Computed values

## Co2Pt2Cu3 [C2/m, no. 12], -0.75% biaxial strain in the (001) plane
DFT-r2SCAN results
magnetic moment: 0.62 μB/atom

## BeCu2PbSe4 [C2, no. 5]
DFT-PBEsol results
density of states within about 0.4 eV of the Fermi level: 0.388 states/eV per atom
energy relative to the I-42m order: 5.600 meV/atom

## TaMo3O8 [R-3, no. 148], on the lattice of TaRu3O8
DFT-HSE06 results
remark: doubtful: the result may have an error that comes from the set-up or the analysis
largest spin moment on one atom: 1.513 μB

## monoclinic Ga2Se3, +0.5% uniaxial strain along [010]
DFT-HSE06 results
longest distance from Ga to its first shell of neighbours: 2.472 Å
mean transverse strain: -0.094 %

## CmPt2 [Fd-3m, no. 227], -1% uniaxial strain along [111]
DFT-PBEsol results
remark: doubtful
spin polarisation near the Fermi level: -6.38 %

## ordered Ba0.5Ca0.5Rh2In [P2/m, no. 10]
DFT-r2SCAN results
volume: 24.4 Å³/atom

## CO2 [Cmce, no. 64]
DFT (LDA) results
energy relative to the R-3c structure: -1.33 meV/atom

## Al4As3N [Pm-3m, no. 221]
DFT-r2SCAN results
density: 4.517 g/cm³
mean distance to the nearest neighbour: 2.516 Å
lattice constant a: 5.032 Å
mean distance from the Al site to its 6 nearest neighbours: 2.516 Å

## MnZn [P4/mmm, no. 123]
PBEsol+DMFT results
largest lasting moment of a d shell in the paramagnet: 2.887 μB
largest instantaneous moment of a d shell: 3.176 μB

## Ge2STe3 [P-3m1], on the lattice of Hf2STe3
rev-vdW-DF2 results
mean distance to the nearest neighbour: 2.721 Å
mean distance from the Ge site to its 6 nearest neighbours: 2.767 Å

## Sc2Sn2O7 [Fd-3m, no. 227]
rigid-ion Morse (force field) results
bulk modulus: 157 GPa

## Hf2MnIn [P4/mmm, no. 123]
PET-OMat-S (machine-learned potential) results
volume: 18.9 Å³/atom

## AgGa2PSe2 [I-4m2, no. 119]
PBEsol+D3(BJ) results
calculated smallest direct gap: 0.243 eV

## ordered PdPtSi0.75Ge0.25 [I4mm, no. 107]
DFT-r2SCAN results
volume: 15.3 Å³/atom

## HfPdNiAl [P6_3mc, no. 186]
DFT-PBEsol results
density of states within about 0.2 eV of the Fermi level: 0.592 states/eV per atom
energy relative to the P-3m1 structure: 11.34 meV/atom

## beta-In2Se3 [R-3m]
vdW-DF results
volume: 28.8 Å³/atom
measured: volume 27.85 Å³/atom (diffraction)

## IrPd2Ge4 [P-1, no. 2], -1% uniaxial strain along [001]
DFT-r2SCAN results
density of states within about 0.2 eV of the Fermi level: 0.296 states/eV per atom
energy relative to the unstrained cell: 0.752 meV/atom
uniaxial stress, positive in tension: -1.509 GPa

## Mg2Sc6N [Fm-3m, no. 225]
DFT-r2SCAN results
bulk modulus: 65 GPa

## KAlO2 [Pbca, no. 61], +0.8% biaxial strain in the (001) plane
DFT (LDA) results
volume: 13.7 Å³/atom
measured: unstrained KAlO2 (Pbca): volume 14.35 Å³/atom (diffraction)

## C4H5N3O5 [P-1]
RS-DDH results
calculated smallest direct gap: 4.998 eV

## gamma-TeO2 [P2_12_12_1, no. 19], +1% uniaxial strain along [001]
DFT-PBEsol results
electron effective mass: 0.59 m_e

## HfPdPb [F-43m, no. 216]
DFT-HSE06 results
Poisson's ratio (Hill average): 0.303
longitudinal speed of sound in a polycrystal: 4.005 km/s
transverse speed of sound in a polycrystal: 2.128 km/s
elastic Debye temperature: 253.3 K

## Al2GaPAs2 [Imm2, no. 44], +4.5% shear strain between [100] and [001]
GFN1-xTB (tight binding) results
energy relative to the unstrained cell: 5.918 meV/atom
shear stress: 1.911 GPa

## La3Pd4Cu4 [Immm], +0.5% uniaxial strain along [100]
DFT-r2SCAN results
lattice constant a: 4.269 Å
lattice constant b: 7.027 Å
lattice constant c: 14.31 Å
density: 8.487 g/cm³
mean distance to the nearest neighbour: 2.699 Å
shortest distance from La to its first shell of neighbours: 3.016 Å